Calculated properties

Pt2PdNiSi4 (space group Pm) was studied in PET-OMat-S (machine-learned potential), where its K_0 equals 162 GPa.

Within PET-OMat-S (machine-learned potential), Co3FeB2 (space group Fmm2, no. 42) is found to have a VRH shear modulus G of 118.8 GPa, an aggregate Young's modulus Y (VRH) of 307.9 GPa, a Poisson's ratio (Hill) of 0.295, a polycrystalline longitudinal sound velocity of 7.136 km/s, a transverse sound velocity v_t of the polycrystalline aggregate of 3.845 km/s and a Θ_D (elastic) of 620.1 K.

VMo2S4Se2 (space group Cm, no. 8) was studied in DFT-r2SCAN, where its calculated E_gap equals 0.00 eV.

Within DFT-r2SCAN, a neutral Sn vacancy in diamond cubic Sn (32-atom cell) is found to have a density of states N(E) averaged over approximately E_F ± 0.4 eV of 0.298 states/eV per atom.

Within DFT-r2SCAN, a neutral Hg vacancy defect in HgCd3STe2Se (space group Cm, no. 8) (32-atom cell) is found to have an average outward breathing displacement of the defect's nearest neighbours of -0.218 angstrom and a maximum displacement of a host atom from its unrelaxed position of 0.415 angstrom.

A (100) slab of Ta4HfC5 (space group C2/m, no. 12) (4.6 Å film) was studied in PET-MAD-S 1.6 (machine-learned potential), where its E_surf equals 3.97 J/m².

Within MACE-MPA-0 (machine-learned potential), a Ga dopant on a Zn site in ZnMgO2 (space group R-3m, no. 166) (1 in 7) is found to have a substitutional energy of 0.51 eV.

Within DFT-PBEsol, the (11-20) surface of GaVC2 (space group P63mc) (4.9 Å film) is found to have a work function Φ of 4.22 eV.

Al2GaSb3 (space group Imm2, no. 44) was studied in DFT-PBEsol, where its formation energy per atom equals -0.11 eV per atom.

PdTiSi2 (space group Pmc2_1, no. 26) was studied in MACE-MPA-0 (machine-learned potential), where its average volume per atom equals 14.6 Å3/atom.

Within DFT-PBEsol, a (010) slab of Ga2AlIn3P3As3 (space group Cm, no. 8) (6.1 Å film) is found to have an ionisation energy of 5.26 eV.

zinc-blende SiGe was studied in rSCAN (remark: doubtful: it includes the strain energy of another functional's geometry), where its formation energy per atom equals 0.03 eV per atom.

ScSb3Se2Te4 (space group Pm) was studied in PET-MAD-S 1.6+D3(BJ) (machine-learned potential), where its formation energy per atom equals -0.57 eV per atom.

Within DFT-PBEsol, a (11-20) slab of BiNaF4 (space group R-3m, no. 166) (6.2 Å film) is found to have a calculated E_gap of 3.73 eV.

A (100) slab of Al9NbTa2 (space group C2/m, no. 12) (20.4 Å film) was studied in DFT (LDA), where its mean NN distance equals 2.663 angstrom, its height difference between the highest and lowest nuclei in the film equals 18.63 angstrom and its smallest interatomic separation equals 2.591 angstrom.

Within RPBE, a neutral Al vacancy (6-fold site) in δ-Al3Ni2 (space group P-3m1) (30-atom cell, Ni-rich) (remark: doubtful: it includes the strain energy of another functional's geometry) is found to have a formation energy E_f of 1.76 eV.

Within PBE+D3(BJ), an isolated sheet of MoWS4 (space group Pmma, no. 51) (4 layers) is found to have an EA of 4.30 eV.

Pd substituting for Ni (site 2 of 3) in Co3Pt2Ni3 (space group Pmmm) (16.7% Pd) was studied in DFT-PBEsol, where its density of states N(E) averaged over approximately E_F ± 0.4 eV equals 1.218 states/eV per atom, its spin polarization near the Fermi level equals -59.69 %, its total spin magnetic moment of the cell equals 16.67 μB and its largest atomic spin magnetic moment equals 1.879 μB.

Pb4CdSTe4 (space group R3m) was studied in PET-OMat-S (machine-learned potential) (remark: without LO-TO splitting), where its highest optical phonon frequency at Γ equals 181 cm-1.

Measurements on WSeS (alloy, P63/mmc) find an optical gap of 1.77 eV (1 layer, micro-photoluminescence peak). Within PBE+D3(BJ), an isolated sheet of WSeS (space group C2/m, no. 12) (3 layers) is found to have a calculated lowest direct bandgap of 1.413 eV.

Within PBE+D3(BJ), neutral antisite Te on the Se sublattice (site 1 of 3) in Nb2Se3Te (space group P3m1, no. 156) (under +1% of biaxial strain in the (0001) plane, 24-atom cell, from the pure elements) is found to have a formation energy E_f of 0.48 eV.

Within DFT-r2SCAN, BaWO4 (space group I41/amd) is found to have a calculated E_gap of 4.93 eV.

A (001) slab of Co2MoB4 (space group Immm, no. 71) (18.6 Å film) was studied in DFT-PBEsol, where its work function Φ equals 5.11 eV.

Within PET-OMat-S (machine-learned potential), a neutral Ge vacancy defect (next to 2 Ge and 2 Sn) in SnSi3Ge4 (space group Pm, no. 6) (32-atom cell, from the pure elements) is found to have a formation energy E_f of 1.04 eV.